Calculated properties

1. hexagonal MoSeTe (P-6m2), ε_biax = -1.5% in the (0001) plane: HSE06@PBE computed smallest direct gap 1.171 eV
2. tetragonal ordered Cs0.5Rb0.5SnCl3 (P4/mmm), at the lattice parameters of CsRbSn2Br6: DFT (LDA) computed smallest direct gap 1.009 eV
3. tetragonal ordered InSb0.5As0.5 (I-42d): r²SCAN+D3(BJ) (remark: doubtful: the gap is so narrow that the bands may be crossed or inverted) computed smallest direct gap 0.067 eV; vs experiment: InSb0.5As0.5 (alloy, zinc blende, F-43m): band gap 0.11 eV (film, 5 K, magneto-infrared transmission)
4. cubic ordered Cd0.25Zn0.75S (P-43m): HSE06@PBE computed smallest direct gap 2.925 eV; vs experiment: Cd0.25Zn0.75S (alloy, P63mc): band gap 3.2 eV (film, optical absorption)
5. trigonal ordered GaSe0.25S0.75 (P3m1): PBE+D3 computed smallest direct gap 1.320 eV
6. Mg5S4Se (R3m): DFT-PBEsol computed smallest direct gap 2.662 eV
7. tin monoxide (SnO), 2D slab, uniaxially strained by -1.5% along a shortest lattice vector: DFT (LDA) computed smallest direct gap 3.133 eV
8. trigonal TiSiC2 (P3m1): DFT-PBE computed smallest direct gap 1.124 eV
9. BaSrTi2O6 (P4/mmm), at 3 GPa: HSEsol computed smallest direct gap 3.240 eV; vs experiment: BaSrTi2O6 (alloy, Pm-3m): smallest direct gap 3.96 eV (film, optical transmittance)
10. monoclinic Hf2N2O (C2/c): DFT-HSE06 computed smallest direct gap 3.268 eV
11. wurtzite BP (P63mc): GW (G0W0 from PBE) computed smallest direct gap 3.620 eV; vs experiment: BP (F-43m): smallest direct gap 4.25 eV (film, photo- and electroreflectance)
12. orthorhombic ordered Sb2Se1.5Te1.5 (Pmn21), +1% (010) biaxial strain, out-of-plane dimension fixed: HSE06@PBE computed smallest direct gap 0.793 eV
13. orthorhombic thallium rubidium gold oxide TlRbAu2O4 (Amm2): mBJ computed smallest direct gap 2.352 eV
14. tetragonal ordered Sn0.25Si0.25Ge0.5 (P-4m2), under uniaxial strain of -1% in the [100] direction: DFT-HSE06 (remark: doubtful: the step to a band edge, which was taken from another method's bands, may not hold here) computed smallest direct gap 0.841 eV
15. monoclinic yttrium aluminum nitride YAl3N4 (Cm), at the lattice parameters of InAl3N4: DFT-r2SCAN computed smallest direct gap 3.997 eV
16. 1T-tin diselenide, +2% (0001) biaxial strain, out-of-plane dimension fixed: GW (G0W0 from PBE) computed smallest direct gap 0.928 eV; vs experiment: unstrained SnSe2 (CdI2 type (C6), P-3m1): smallest direct gap 1.62 eV (direct transition, optical absorption)
17. monoclinic Sc6BN7 (C2/m): DFT-HSE06 (remark: doubtful: the step to a band edge, which was taken from another method's bands, may not hold here) computed smallest direct gap 1.723 eV
18. orthorhombic barium lead titanium oxide Ba2PbTiO6 (Pmm2): PBE0 computed smallest direct gap 2.553 eV
19. monoclinic potassium tantalum niobium oxide K3TaNb2O9 (Cm), ε_biax = -2% in the (100) plane: DFT-PBE computed smallest direct gap 2.539 eV
20. Na2WO4 (Fd-3m): DFT-PBE computed smallest direct gap 4.924 eV
21. fluorite-type strontium fluoride: PBE+SOC computed smallest direct gap 7.132 eV
22. KLaSn2O6 (P4/mmm), +2% uniaxial strain along [001], other dimensions held: PBE+D3 computed smallest direct gap 1.508 eV
23. orthorhombic hafnium oxide (HfO2) (Pbca), ε_biax = +1.6% in the (001) plane: DFT-PBE computed smallest direct gap 3.974 eV; vs experiment: unstrained HfO2 (phase not stated): smallest direct gap 5.9 eV
24. orthorhombic InB5N6 (Amm2): HSE06@PBE computed smallest direct gap 2.041 eV